With PET-OMAD-S (machine-learned potential), we obtain for ScTaC2 (space group R-3m) a shear modulus (VRH average) of 169.2 GPa, a Young's modulus (Voigt–Reuss–Hill average) of 406.0 GPa, a C11 of 455.4 GPa, a C12 of 105.6 GPa, a C13 of 121.5 GPa and a C33 of 419.6 GPa.
Calculations on In3GaPAs2Sb (space group Pm) with PBEsol (remark: doubtful) yield a shear modulus (VRH average) of 28.63 GPa, a Young's modulus (Voigt–Reuss–Hill average) of 73.46 GPa, a Poisson's ratio (Voigt–Reuss–Hill average) of 0.283, an empirical Vickers hardness estimate of 4.323 GPa, a longitudinal sound velocity v_l (polycrystalline) of 4.181 km s⁻¹ and a polycrystalline transverse sound velocity of 2.300 km s⁻¹.
Calculations on diamond cubic Si (space group Fd-3m) with PBE yield a shear modulus (VRH average) of 62.30 GPa, a Young's modulus (Voigt–Reuss–Hill average) of 151.5 GPa, a C11 of 152.8 GPa, a C12 of 56.72 GPa and a C44 of 74.14 GPa. In the lab, it shows a shear modulus of 66.2 GPa, a Young's modulus of 160 GPa (roughly), a C11 of 167.4 GPa (single crystal, 298 K), a C12 of 63.5 GPa (single crystal, fitted to measured unstressed surface wave velocities, acoustic microscopy SAW velocities) and a C44 of 79.5 GPa (cubic, single crystal, 298 K, picosecond acoustics).
Calculations on CdSnSb2 (space group P3m1) with PET-OMat-S (machine-learned potential) yield a shear modulus (VRH average) of 12.28 GPa, a Young's modulus (Voigt–Reuss–Hill average) of 33.02 GPa, a C11 of 56.67 GPa, a C12 of 37.27 GPa, a C13 of 17.88 GPa and a C33 of 60.17 GPa.
Calculations on Al2In2Sb3N (space group Cmm2) with MACE-MPA-0 (machine-learned potential) yield a shear modulus (VRH average) of 15.60 GPa, a Young's modulus (Voigt–Reuss–Hill average) of 42.66 GPa, a maximum zone-centre vibrational frequency of the computational cell of 536.5 cm^-1, a mixing energy relative to In4Sb3N and Al4Sb3N in the P-43m structure of -10.27 meV per atom, a Poisson's ratio (Voigt–Reuss–Hill average) of 0.368 and a longitudinal sound velocity v_l (polycrystalline) of 3.779 km s⁻¹.
With GFN1-xTB (tight binding), we obtain for zinc-blende boron nitride a shear modulus (VRH average) of 359.3 GPa, a Young's modulus (Voigt–Reuss–Hill average) of 824.6 GPa, a C11 of 752.0 GPa, a C12 of 208.6 GPa and a C44 of 433.3 GPa. When it is measured, the shear modulus is 409 GPa (cubic, isotropic average), the Young's modulus is 850 GPa (cubic, ceramic, 298 K), the C11 is 820 GPa (cubic, 298 K), the C12 is 190 GPa and the C44 is 480 GPa.
Calculations on Ge3Si7 (space group Imm2) with GFN1-xTB (tight binding) yield a shear modulus (VRH average) of 42.54 GPa and a Young's modulus (Voigt–Reuss–Hill average) of 108.5 GPa.
With MACE-MPA-0 (machine-learned potential), we obtain for ZrC (zirconium carbide) (space group P63/mmc) a shear modulus (VRH average) of 141.5 GPa, a Young's modulus (Voigt–Reuss–Hill average) of 351.9 GPa, a C11 of 444.9 GPa, a C12 of 143.5 GPa, a C13 of 122.1 GPa and a C33 of 397.7 GPa. In the lab, ZrC (Fm-3m) shows a shear modulus of 172 GPa (single crystal, 298 K, carbon-deficient, C/Zr 0.94-0.89) and a Young's modulus of 400 GPa (ceramic, typical value).